Calculated properties

## strontium titanium ruthenium oxide (Sr2TiRuO6) in P4/mmm, 2 GPa
PBE results
lattice constant a: 3.911 Å
lattice constant c: 7.933 Å
density: 5.750 g/cm³
mean distance to the nearest neighbour: 2.113 Å
mean distance from the Ti site to its 6 nearest neighbours: 1.953 Å

## Al4PAs3 in Pmm2, (001)-plane biaxial strain: +1%
PBEsol results
lattice constant a: 4.020 Å
lattice constant b: 8.040 Å
lattice constant c: 5.566 Å
density: 3.357 g/cm³
mean distance to the nearest neighbour: 2.425 Å
shortest distance from As to its first shell of neighbours: 2.458 Å

## CoCdB2 in Amm2, at 2.5 GPa
PBEsol results
lattice constant a: 2.932 Å
lattice constant b: 2.716 Å
lattice constant c: 10.56 Å
density: 7.622 g/cm³
mean distance to the nearest neighbour: 2.008 Å
shortest distance from Cd to its first shell of neighbours: 2.639 Å

## titanium zinc tin nitride (Ti4ZnSnN2) in P-6m2, (0001)-plane biaxial strain: +0.5%
LDA results
lattice constant a: 3.034 Å
lattice constant c: 13.16 Å
density: 6.388 g/cm³
mean distance to the nearest neighbour: 2.248 Å
shortest distance from N to its first shell of neighbours: 2.052 Å
longest distance from N to its first shell of neighbours: 2.078 Å

## L12 La3In
r2SCAN results
lattice constant a: 5.077 Å
density: 6.745 g/cm³
mean distance to the nearest neighbour: 3.590 Å
experimental value: a = 5.07 Å (L1_2)

## In2GeSiO7 in Cm
PBEsol results
lattice constant a: 6.600 Å
lattice constant b: 8.770 Å
lattice constant c: 4.848 Å
density: 5.352 g/cm³
mean distance to the nearest neighbour: 1.764 Å
β of the conventional cell: 102.0 °

## VN in Fm-3m, at 9 GPa
PBEsol results
lattice constant a: 4.040 Å
density: 6.544 g/cm³
mean distance to the nearest neighbour: 2.020 Å
experimental value: VN (B1 rock-salt, Fm-3m) at ambient pressure: density 6.04 g/cm³ (directly measured, not X-ray); VN (face centred cubic, Fm-3m) at ambient pressure: a = 4.139 Å

## Ba5Ti4CrO15 in Cmmm
PBE+U results
lattice constant a: 5.690 Å
lattice constant b: 28.45 Å
lattice constant c: 4.011 Å

## titanium tantalum niobium nitride (TiTaNb2N4) in P4/mmm, 3 GPa
PBEsol results
lattice constant a: 3.064 Å
lattice constant c: 8.625 Å
density: 9.652 g/cm³
mean distance to the nearest neighbour: 2.127 Å
shortest distance from N to its first shell of neighbours: 2.107 Å
longest distance from N to its first shell of neighbours: 2.205 Å

## indium aluminum nitride (InAlN2) in Pmn21, (001)-plane biaxial strain: +3%
PBE results
lattice constant a: 3.422 Å
lattice constant b: 6.076 Å
lattice constant c: 5.219 Å
density: 5.197 g/cm³
mean distance to the nearest neighbour: 1.988 Å
shortest distance from In to its first shell of neighbours: 2.179 Å

## reidite (ZrSiO4) in I41/a, +0.5% biaxial strain in the (001) plane
PBE results
lattice constant a: 4.796 Å
lattice constant c: 10.57 Å
density: 5.009 g/cm³
mean distance to the nearest neighbour: 1.752 Å
shortest distance from O to its first shell of neighbours: 1.670 Å
longest distance from O to its first shell of neighbours: 1.670 Å
experimental value: unstrained ZrSiO4 (scheelite type, I41/a): density 5.19 g/cm³; unstrained ZrSiO4 (scheelite, I41/a): a = 4.712 Å

## manganese iron fluoride (MnFe2F9) in C2/m
PBE+U results
lattice constant a: 9.648 Å
lattice constant b: 5.497 Å
lattice constant c: 6.744 Å
β of the conventional cell: 91.10 °

## Cd5S2Se2Te in I-4m2, -4.5% strain applied along the [001] axis
PBEsol results
lattice constant a: 4.382 Å
lattice constant c: 28.68 Å
density: 5.498 g/cm³
mean distance to the nearest neighbour: 2.599 Å
shortest distance from Se to its first shell of neighbours: 2.629 Å
longest distance from Se to its first shell of neighbours: 2.633 Å

## tetragonal ZrO2
PBEsol results
lattice constant a: 3.587 Å
lattice constant c: 5.176 Å
density: 6.145 g/cm³
mean distance to the nearest neighbour: 2.077 Å
shortest distance from O to its first shell of neighbours: 2.077 Å
longest distance from O to its first shell of neighbours: 2.077 Å
experimental value: a = 3.596, c = 5.177 Å (diffraction), density 6.1 g/cm³ (tetragonal)

## barium zirconium titanium oxide (Ba2ZrTiO6) in P4/mmm, 4 GPa
PBE results
lattice constant a: 5.776 Å
lattice constant c: 4.120 Å
density: 6.157 g/cm³
mean distance to the nearest neighbour: 2.185 Å
shortest distance from Ti to its first shell of neighbours: 1.978 Å
longest distance from Ti to its first shell of neighbours: 2.060 Å

## PbCdSeTe in R3m, -1.6% strain applied along the [0001] axis
r2SCAN results
lattice constant a: 4.351 Å
lattice constant c: 20.87 Å
density: 7.662 g/cm³
mean distance to the nearest neighbour: 2.983 Å
shortest distance from Se to its first shell of neighbours: 2.903 Å
longest distance from Se to its first shell of neighbours: 3.090 Å

## CuPt-ordered In2PAs, (0001)-plane biaxial strain: -1%
PBEsol results
lattice constant a: 4.180 Å
lattice constant c: 20.83 Å
density: 5.304 g/cm³
mean distance to the nearest neighbour: 2.557 Å
shortest distance from In to its first shell of neighbours: 2.541 Å
longest distance from In to its first shell of neighbours: 2.624 Å

## Pb4SSeTe2 in Pmm2, (010)-plane biaxial strain: +0.8%
r2SCAN results
lattice constant a: 4.475 Å
lattice constant b: 6.354 Å
lattice constant c: 8.987 Å
density: 7.766 g/cm³
mean distance to the nearest neighbour: 3.077 Å
shortest distance from Se to its first shell of neighbours: 3.042 Å

## InSbPAs in Pmm2, -1.5% biaxial strain in the (010) plane
PBEsol results
lattice constant a: 3.921 Å
lattice constant b: 5.583 Å
lattice constant c: 4.007 Å
density: 6.484 g/cm³
mean distance to the nearest neighbour: 2.729 Å
shortest distance from P to its first shell of neighbours: 2.750 Å

## Hg3CdS2Te2 in P4/mmm, at 6 GPa
PBE results
lattice constant a: 4.046 Å
lattice constant c: 11.43 Å
density: 9.170 g/cm³
mean distance to the nearest neighbour: 2.807 Å
shortest distance from S to its first shell of neighbours: 2.731 Å
longest distance from S to its first shell of neighbours: 2.985 Å

## hafnium vanadium oxide (HfV2O6) in C222, (100)-plane biaxial strain: -1%
PBE results
lattice constant a: 5.726 Å
lattice constant b: 10.18 Å
lattice constant c: 6.347 Å
density: 3.377 g/cm³
mean distance to the nearest neighbour: 1.798 Å
shortest distance from O to its first shell of neighbours: 1.777 Å

## scandium indium oxide (ScInO3) in R-3
r2SCAN results
lattice constant a: 5.432 Å
lattice constant c: 14.44 Å
density: 5.609 g/cm³
mean distance to the nearest neighbour: 2.085 Å

## YAl3Ga2N6 in P3m1, -2.4% biaxial strain in the (0001) plane
PBEsol results
lattice constant a: 2.940 Å
lattice constant c: 14.84 Å
density: 5.880 g/cm³
mean distance to the nearest neighbour: 2.074 Å
shortest distance from Y to its first shell of neighbours: 2.283 Å
longest distance from Y to its first shell of neighbours: 2.284 Å

## zirconium nitride (ZrN) in P63/mmc, +0.5% strain applied along the [0001] axis
PBEsol results
lattice constant a: 3.166 Å
lattice constant c: 5.677 Å
density: 7.093 g/cm³
mean distance to the nearest neighbour: 2.314 Å
shortest distance from N to its first shell of neighbours: 2.314 Å
longest distance from N to its first shell of neighbours: 2.314 Å
experimental value: unstrained ZrN (rocksalt, Fm-3m): density 7.3 g/cm³ (X-ray density)